DFT results

OsOI₂ (Immm) was studied in HSE12s, where its calculated bandgap energy equals 0.00 eV. Within LDA+SOC, Ni₂CuSn (I4/mmm) is found to have a N(E) within ~0.2 eV of EF of 0.568 states/eV per atom and a mean carrier speed at the Fermi energy of 5.192 10⁵ m/s. Within HSE06, ordered BaSi₀.₇₅Ge₀.₂₅O₃ (P1) is found to have a ΔEf of -2.91 eV atom⁻¹. Heusler TaRu₂Al (Fm-3m) was studied in WC, where its ΔEf equals -0.73 eV atom⁻¹. Within PET-OMAD-S (machine-learned potential), Ag₂HgGeSe₂Te₂ (Fmm2) is found to have a ΔEf of -0.10 eV atom⁻¹. Within MACE-MPA-0 (machine-learned potential), TiV₂O₄ (Imma) (remark: doubtful) is found to have a GH of 52.56 GPa, a VRH-averaged elastic modulus E of 142.8 GPa, an isotropic Poisson ratio (VRH) of 0.358, an aggregate compressional wave velocity VP of 7.335 km/s, an isotropic aggregate VS of 3.445 km/s and a θD^el of 512.2 K. Ta3Ti3Ge2Si (P-62m) was studied in PBEsol, where its N(E) within ~0.2 eV of EF equals 0.792 states/eV per atom, its GH equals 92.94 GPa, its VRH-averaged elastic modulus E equals 238.9 GPa, its C11 equals 300.8 GPa, its C12 equals 122.5 GPa and its C13 equals 140.4 GPa. Within r2SCAN, Rh₃Zn (Pmmm) is found to have a N(E) within ~0.2 eV of EF of 1.052 states/eV per atom, a mean carrier speed at the Fermi energy of 2.976 10⁵ m/s, an intraband plasma frequency ωp (isotropic average) of 5.152 eV and a (ρλ)_avg over directions of 7.641 10⁻¹⁶ Ω m². Within PBEsol on HSE06 bands + SOC, CdZnTe2 (R3m) (+4.5% shear strain between [1-100] and [0001]) is found to have an orientation-averaged electron mobility at 300 K of 1042 cm² V⁻¹ s⁻¹ and a direction-averaged hole drift mobility at 300 K of 146.1 cm² V⁻¹ s⁻¹. TiO2-II (Pbcn) (-1% biaxial strain in the (001) plane) was studied in PBEsol (remark: without LO-TO splitting), where its top zone-centre optical mode equals 818 1/cm. As measured, unstrained TiO2 (rutile, P42/mnm) has a highest zone-centre phonon of 826 cm⁻¹ (B2g, highest Raman-active mode). Within MS1, BaIrPdO₆ (P312) (under biaxial strain of -0.8% in the (0001) plane) is found to have a highest spin magnetic moment among all atomic sites of 1.400 Bohr magnetons, an E(ε) − E(0) of 1.397 meV/atom and a ⟨σ∥⟩ (tension positive) of -1.589 GPa. Within HSE06, La₄Pd₃PtBi₄ (P-43m) (remark: without LO-TO splitting) is found to have a top zone-centre optical mode of 144 1/cm. NiCuSb₂ (P-3m1) (ε_biax = +2% in the (11-20) plane, all other strains zero) was studied in r2SCAN, where its lowest optical phonon frequency at Γ (imaginary shown as negative) equals 96.66 1/cm. Within WC, NiAs-type MgSe (P63/mmc) (remark: doubtful: it includes the strain energy of another functional's geometry) is found to have an energy relative to zinc blende of -43.87 meV/atom. Ti₂Ir₂NiCuAl₂ (P-4m2) was studied in HSE06, where its ΔEf equals -0.83 eV atom⁻¹. Within HSE06+D3(BJ), BiSI (C2/m) is found to have an atomic volume of 29.0 Å³ per atom. Experimentally, BiSI (Pnma) has a volume of 29.62 Å³/atom (diffraction). Within PBEsol, ordered Ga₀.₈Al₀.₂P₀.₆As₀.₄ (R3m) (under biaxial strain of +3% in the (10-10) plane) (remark: doubtful) is found to have an ε(0) of 14.1. ordered Ta₁.₅Nb₀.₅W (Cmm2) was studied in PBEsol (remark: without LO-TO splitting), where its top zone-centre optical mode equals 200 1/cm. Within r2SCAN, YScO₃ (P6₃/mmc) is found to have a calculated density of 4.471 g cm⁻³, an avg. NN distance rNN of 2.104 Å, a lattice constant a of 3.565 Å, a unit-cell parameter c of 12.27 Å and a minimum distance from Sc to any other atom of 2.055 Å. As measured, YScO3 (perovskite, Pnma) has a density of 4.931 g/cm³ (from unit-cell volume). HgCd₂S₂Se (R3m) (at the lattice parameters of HgMg₂S₂Se) was studied in PBEsol, where its lowest optical phonon frequency at Γ (imaginary shown as negative) equals 16.43 1/cm. Within r²SCAN+rVV10, ordered YAl₀.₅In₀.₅Cl₄ (P-1) is found to have a ΔEf of -1.99 eV atom⁻¹. Hg₃S₂Se (P31m) was studied in PBEsol, where its lowest optical phonon frequency at Γ (imaginary shown as negative) equals 22.61 1/cm, its isotropic average of the lattice thermal conductivity tensor at 300 K equals 0.908 W/mK, its phonon thermal conductivity perpendicular to the c-axis at 300 K equals 0.877 W/mK and its lattice thermal conductivity (κxx + κyy + κzz)/3 at 300 K with one isotope per element equals 0.909 W/mK. TaV₃Si₂C₂ (P3m1) was studied in PBEsol, where its bulk modulus B equals 220 GPa. ordered Hf₀.₅Ti₁.₅SiC₃ (P3m1) (under biaxial strain of -1.5% in the (0001) plane) was studied in LDA, where its atomic volume equals 12.0 Å³ per atom. Within optB88-vdW, CaMg₅As₄ (P-3m1) (remark: without LO-TO splitting) is found to have a top zone-centre optical mode of 302 1/cm. Within PBEsol, Sc₃Ga₂Al₂N₇ (R-3m) (remark: without LO-TO splitting) is found to have a top zone-centre optical mode of 729 1/cm. Within LDA, LiLaAg₂ (R-3m) is found to have a N(E) within ~0.2 eV of EF of 0.682 states/eV per atom and a mean carrier speed at the Fermi energy of 4.382 10⁵ m/s. Within r2SCAN, BaMgB₂O₅ (C2) is found to have a calculated minimum direct energy gap of 5.366 eV. KBrF₂ (P6₃/mmc) was studied in r2SCAN (remark: without LO-TO splitting), where its top zone-centre optical mode equals 509 1/cm. Within MS-B86bl, Au₃Ga₂ (P-3m1) is found to have a N(E) within ~0.2 eV of EF of 0.291 states/eV per atom. Cu₂Ga₂O₅ (R3m) was studied in r²SCAN+D3(BJ), where its ΔEf equals -1.33 eV atom⁻¹. Hf₂TiMnAl₃ (P6mm) (-2% strain applied along the [11-20] axis) was studied in PBEsol (remark: without LO-TO splitting), where its top zone-centre optical mode equals 524 1/cm.